Calculated properties

Q: What does r2SCAN+rVV10, from the optical spectrum give for Ba3Ge2N2 (No. 11)?
A: The free-carrier plasma energy is 1.97 eV.

Experimentally, FeGe (P213) has a volume of 12.89 Å³/atom (diffraction).
Task: estimate the GGA-PBEsol result for B20 FeGe (P213).
Answer: V/N 12.1 Å³/atom

Q: What does r2SCAN+rVV10 give for In5Sn2Bi5 (No. 12)?
A: The net magnetic moment μ is 0.00 μB per atom.

Q: What does r²SCAN give for Zr5TiN6 (No. 12)?
A: The ΔEf is -1.91 eV atom⁻¹.